Computed values

Q: What does DFT (LDA) give for ordered Sc₀.₂₅In₀.₂₅Al₀.₅N (P3m1)?
A: The average volume per atom is 12.3 A^3/atom.

Task: estimate the DFT-PBE result for Ga₂BAs₃ (P3m1) ((101̄0) biaxial strain, ε = +3.6%).
Answer: energy difference ΔE with respect to the unstrained lattice 24.93 meV/atom and mean in-plane stress (negative in compression) 5.208 GPa

Q: What does WC give for ordered Ta₀.₂₅Nb₀.₇₅P (P1) (P1 ordered phase, 50% dissimilar pairs) (remark: doubtful: it includes the strain energy of another functional's geometry)?
A: The formation enthalpy is -1.07 eV per atom.

Q: What does PBEsol+D3 give for cubic rubidium cadmium chloride (Pm3̄m)?
A: The bulk modulus B_0 is 44 GPa.

Task: estimate the PBE+D3(BJ) result for ordered Sn₀.₅Ge₀.₅S₂ (P2/m) (shear strain of +6.75% between the [010] and [001] directions).
Answer: mean nearest-neighbour distance 2.432 angstrom, shortest bond length from Sn to its first coordination sphere 2.510 angstrom and longest Sn bond length in the first coordination shell 2.603 angstrom

Q: What does PBE+D3(BJ) give for WNbS₃Te (P3m1) ((0001) biaxial strain, ε = +0.8%)?
A: The (0001) out-of-plane strain is -0.233 %.

Q: What does DFT-r2SCAN give for Al₄Co₆TiTa (Pmm2)?
A: The net magnetic moment μ is 0.28 μ_B/atom.

Q: What does DFT-PBE give for AgWK₂F₆ (Fm3̄m)?
A: The average volume per atom is 18.4 A^3/atom.

Q: What does DFT-PBE give for VCoN₂ (R3̄m)?
A: The net magnetic moment μ is 0.43 μ_B/atom.

Task: estimate the DFT-PBE result for vacancy-ordered double perovskite potassium hexabromoplatinate(IV).
Answer: average volume per atom 32.8 A^3/atom
Measurements on it find a volume of 30.80 Å³/atom (diffraction).

Task: estimate the DFT (LDA) result for VSn2S5Se (P3m1) (-2.4% uniaxial strain along [1-100]).
Answer: N(E) within ~0.2 eV of E_F 0.224 states/eV per atom, spin polarization ratio near the Fermi energy 84.95 % and max. atomic spin moment m_s 1.060 μB

Task: estimate the DFT-PBEsol result for a sheet of tin diselenide (SnSe₂).
Answer: average in-plane Young's modulus Y_2D 60.64 N/m

Task: estimate the MACE-MPA-0 (machine-learned potential) result for magnesium orthosilicate (Mg₂SiO₄) (C2/m) (at p = 7.5 GPa).
Answer: average volume per atom 10.4 A^3/atom
When Mg2SiO4 (Pnma) at ambient pressure is measured, the volume is 10.34 Å³/atom (296 K, diffraction).

Task: estimate the vdW-DF-cx result for yttrium monoiodide (YI) (P3̄m1).
Answer: minimum optical phonon frequency ω_min at the Γ point (imaginary modes negative) 36.22 cm^-1

Q: What does PET-OMat-S (machine-learned potential) give for barium tritelluride (BaTe₃) (P4̄2₁m)?
A: The G_VRH is 15.90 GPa, the VRH-averaged elastic modulus E is 40.55 GPa, the elastic tensor component C11 is 39.59 GPa, the elastic tensor component C12 is 28.68 GPa, the elastic tensor component C13 is 19.68 GPa and the elastic tensor component C33 is 55.72 GPa.

Q: What does HSE06@PBE give for a sheet of ZrHf₂S₂Se₄ (isotropic in-plane strain of -1%)?
A: The CBM depth below vacuum is 4.71 eV.

Q: What does PBE0@PBE give for LiZnF3 (Cmcm)?
A: The theoretical band gap is 7.62 eV.

Q: What does DFT-r2SCAN give for WZrK₂O₆ (P4/mmm)?
A: The average volume per atom is 13.3 A^3/atom.

Q: What does TPSS give for Pt2In3 (P-3m1)?
A: The N(E) within ~0.2 eV of E_F is 0.235 states/eV per atom.

Q: What does PET-OMAD-S (machine-learned potential) give for Co₂SrGe₂ (I4/mmm)?
A: The average volume per atom is 16.9 A^3/atom.

Task: estimate the rev-vdW-DF2 result for InGa3S4 (P3m1) (+2% biaxial strain in the (0001) plane, other dimensions held).
Answer: electron band mass 0.16 m₀

Task: estimate the PBE+D3 result for SnPbBr₆ (R3).
Answer: minimum optical phonon frequency ω_min at the Γ point (imaginary modes negative) 29.49 cm^-1

Q: What does PET-OMat-S (machine-learned potential) give for ordered FeNi₂Ge₀.₅Si₀.₅ (P4/mmm) ((001) biaxial strain, ε = +2%)?
A: The energy difference ΔE with respect to the unstrained lattice is 3.136 meV/atom and the mean in-plane stress (negative in compression) is 2.132 GPa.

Q: What does SevenNet-l3i5 (machine-learned potential) give for HgSrF₃ (R3c)?
A: The formation enthalpy is -2.67 eV per atom.

Q: What does DFT (LDA) give for ordered CuS₀.₅Se₀.₅ (P3m1) (under uniaxial strain of -1% in the [112̄0] direction)?
A: The theoretical band gap is 0.00 eV.

Task: estimate the optB88-vdW result for TiW₃Si₅ (Cm).
Answer: N(E) within ~0.2 eV of E_F 0.374 states/eV per atom

Task: estimate the DFT (LDA) result for Sn₂Ge₅Pb (R3m).
Answer: formation enthalpy 0.13 eV per atom

Task: estimate the DFT-PBE result for rutile vanadium dioxide (P4₂/mnm).
Answer: average volume per atom 10.1 A^3/atom
Measurements on VO2 (P42/mnm) find a volume of 9.77 Å³/atom (diffraction).

Q: What does WC give for zirconium germanate (ZrGeO₄) (Cmmm)?
A: The theoretical lowest direct bandgap is 1.219 eV.

Task: estimate the GFN1-xTB (tight binding) result for ordered Ge₀.₂₅Si₀.₇₅ (Pmn2₁).
Answer: hole effective mass m_h* harmonically averaged over directions 0.258 m₀

Q: What does DFT-PBEsol give for HfTiGe2 (Pmma) (+3% biaxial strain in the (001) plane, other dimensions held)?
A: The theoretical band gap is 0.00 eV.

Task: estimate the PET-OMAD-S (machine-learned potential) result for ZnMo₃Ta₃Ge (R3) (under uniaxial strain of +1.6% in the [0001] direction).
Answer: average volume per atom 15.8 A^3/atom